formula  symmetry  case  functional  remark  result  expt.
La₃FeAl₂O₉  P4/mmm  uniaxially strained by +1.5% along [001]  CHGNet 0.3.0 (machine-learned potential)  -  strain-induced change in total energy 1.605 meV atom⁻¹; uniaxial stress (tension positive) 3.017 GPa  -
NiTe  P6₃/mmc  keeping the CrTe lattice  DFT (PBEsol)  -  magnetization M 0.00 Bohr magnetons per atom  -
CaMn₂PAs  P3m1  pressurized to 4 GPa  DFT (PBEsol)  -  magnetization M 0.03 Bohr magnetons per atom  -
Ag₂MgHgAs₂S₆  P1  under uniaxial strain of +1.5% in the [100] direction, other dimensions fixed  mBJ  -  electron effective mass 0.67 m₀  -
ordered W₀.₅Mo₀.₅Te₂  P6̄m2  pressurized to 1 GPa  GW (G0W0@PBE)  -  calculated min. direct gap 1.258 eV  -
B2 ZrRu  Pm3̄m  -  WC  -  density of states within about 0.2 eV of the Fermi energy 0.303 states/eV per atom; average vF 6.015 10⁵ m/s; directionally averaged bare plasma frequency 4.724 eV; mean ρ0 × λ over crystal directions 16.89 10⁻¹⁶ Ω m²  -
SrMnPb₂  I4/mmm  -  r2SCAN meta-GGA  not the ground state  magnetization M 1.01 Bohr magnetons per atom  -
BN  -  two-dimensional (2D) nanosheet, ε_biax = +2.25% in plane  HSEsol  -  electron affinity χ 0.94 eV  -
HgFI  P4̄m2  -  PBE+D3(BJ)  -  hole eff. mass (directional harmonic avg.) 1.164 m₀  -
SrCd₂Sb₂  P3̄m1  (101̄0) in-plane biaxial strain of +2.25%, no out-of-plane cell relaxation  DFT (PBE)  -  density of states within about 0.2 eV of the Fermi energy 0.033 states/eV per atom; strain-induced change in total energy 7.250 meV atom⁻¹; average in-plane stress (σxx + σyy)/2 (tensile > 0) 1.743 GPa  -
NiRu  P4/mmm  keeping the NiFe lattice  DFT (PBE)  -  density of states within about 0.2 eV of the Fermi energy 1.182 states/eV per atom; average vF 4.183 10⁵ m/s; maximum local spin moment 0.000 Bohr magnetons; directionally averaged bare plasma frequency 7.920 eV; unscreened plasma energy in the basal plane 8.140 eV; intraband plasma energy for polarisation parallel to the c axis 7.462 eV  -
EuCo2As2  I4/mmm  -  MACE-MPA-0 (machine-learned potential)  doubtful: it relaxed to a cell whose proportions differ from the given one's by over 8%  volume per atom 17.7 Å3/atom  -
Sc₂GaN₃  P3̄m1  keeping the Sc₂AlN₃ lattice  GW (G0W0@PBEsol)  -  calculated min. direct gap 2.939 eV  -
PtSeTe  P3m1  pressurized to 2 GPa  rVV10  -  density of states within about 0.2 eV of the Fermi energy 0.351 states/eV per atom; average vF 5.045 10⁵ m/s  -
B2 HfCo  -  -  r2SCAN meta-GGA  without LO-TO splitting  highest phonon wavenumber at q = 0 (without LO–TO splitting) 182 cm-1  -
GaAlAsSb  R3m  biaxially strained by +1% in the (0001) plane  PBE+D3(BJ)  -  volume per atom 26.6 Å3/atom  -
CdZnSSe  P3m1  -2.25% biaxial strain in the (0001) plane  Stillinger-Weber (force field)  -  minimum optical phonon frequency ω_min at the Γ point (imaginary modes negative) 93.98 cm-1  -
ordered InP₀.₂As₀.₈  I4̄m2  -  DFT (PBE)  -  a 4.349 angstrom; lattice parameter c 30.64 angstrom; density ρ 5.186 g cm⁻³; mean nearest-neighbor separation 2.654 angstrom; minimum first-shell distance around In 2.612 angstrom; maximum distance from In to its first-shell neighbors 2.673 angstrom  -
post-perovskite Ga₂O₃  -  -  r2SCAN+D4  -  formation energy -1.87 eV/atom  Ga2O3 (C2/m): formation enthalpy = -1079.5 kJ/mol
rock-salt TiN  Fm-3m  -3.6% uniaxial strain along [111]  DFT (PBEsol)  -  density of states within about 0.2 eV of the Fermi energy 0.397 states/eV per atom; average vF 7.273 10⁵ m/s; strain-induced change in total energy 16.55 meV atom⁻¹; uniaxial stress (tension positive) -15.38 GPa  -
CGeSi₄  Imm2  uniaxially strained by +3% along [100]  DFT (PBEsol)  -  maximum distance from Ge to its first-shell neighbors 2.334 angstrom; avg. transverse strain εT -0.816 %  -
Pb3Sn3STe5  Pmmm  +1.5% uniaxial strain along [001]  r2SCAN+rVV10  -  volume per atom 31.9 Å3/atom  -
Al₂CoNi  P4/mmm  -  DFT-LDA  doubtful  average vF 3.713 10⁵ m/s  -
Ti₄PdPt₃Sn₄  P4̄3m  -  WC  -  hole eff. mass (directional harmonic avg.) 0.777 m₀  -
Pb₃Zr₂TiO₉  Pm  -  DFT (PBEsol)  -  volume per atom 13.9 Å3/atom  -
SnO  P63mc  -  SevenNet-0 (machine-learned potential)  doubtful: it includes the strain energy of another functional's geometry  total energy with respect to the Cmc21 structure 295.4 meV atom⁻¹  -
LiNO₃  R3̄c  under uniaxial strain of +1% in the [112̄0] direction, other dimensions fixed  DFT (PBEsol)  -  minimum optical phonon frequency ω_min at the Γ point (imaginary modes negative) 126.9 cm-1; average high-frequency dielectric constant 2.700; orientationally averaged refractive index in the long-wavelength limit 1.643  unstrained LiNO3 (trigonal, R-3c): refractive index = 1.737 (at 589 nm, greatest principal value)
SrSi2  I4/mmm  -  optB88-vdW  -  formation energy -0.06 eV/atom  SrSi2 (I41/amd): formation enthalpy = -120.9 kJ/mol (298 K, Knudsen effusion mass spectrometry and weight loss)
MnCo₇  P4/mmm  -  MEAM (force field)  -  Hill-averaged shear modulus GH 79.83 GPa; polycrystalline Young's modulus (Hill) 210.3 GPa; elastic modulus C11 270.6 GPa; elastic modulus C12 152.9 GPa; elastic modulus C13 153.8 GPa; elastic modulus C33 266.0 GPa  -
Heusler LiPd₂Ge  Fm3̄m  -  DFT (PBEsol)  -  density of states within about 0.2 eV of the Fermi energy 0.446 states/eV per atom; average vF 7.154 10⁵ m/s  -
LaAgTi2O6  P4/mmm  +3.6% biaxial strain in the (001) plane  DFT (PBE)  -  hole eff. mass (directional harmonic avg.) 1.881 m₀; average in-plane stress (σxx + σyy)/2 (tensile > 0) 9.334 GPa  -
LiNaClBr  R3m  biaxially strained by +1.5% in the (0001) plane  DFT (PBE)  -  minimum optical phonon frequency ω_min at the Γ point (imaginary modes negative) 71.63 cm-1; average high-frequency dielectric constant 2.873  -